Computed values

SnO [Pmn2_1, orthorhombic], (100) in-plane biaxial strain of -0.5% | r2SCAN+D3(BJ) | volume per atom: 19.0 A^3/atom [expt.: unstrained SnO (P4/nmm): volume = 17.48 Å³/atom (diffraction)]
Ba3Mg6Pt3Ag2Au [Fmm2] | PET-OMAD-S (machine-learned potential) | volume per atom: 23.7 A^3/atom
infinite-layer CaFeO2 [P4/mmm, tetragonal] | MACE-MPA-0 (machine-learned potential) | volume per atom: 13.0 A^3/atom [expt.: volume = 12.69 Å³/atom (diffraction)]
Sr3LaAg4 [R-3m] | PET-OMAD-S (machine-learned potential) | volume per atom: 27.9 A^3/atom
Zn4InGaO7 [P63/mmc] | PBEsol | volume per atom: 11.8 A^3/atom
ZrCoSi [Pnma, orthorhombic], (010) in-plane biaxial strain of +1.2% | HSE06 | volume per atom: 14.7 A^3/atom
Hf2TiSe6 [C2/m, monoclinic], uniaxial strain ∥ [010]: -1% | r2SCAN+D3(BJ) | volume per atom: 23.9 A^3/atom
MoSnS2Te2 [P-3m1] | r2SCAN+rVV10 (remark: doubtful: the cell's symmetry or starting geometry may have kept it from a lower structure) | volume per atom: 23.5 A^3/atom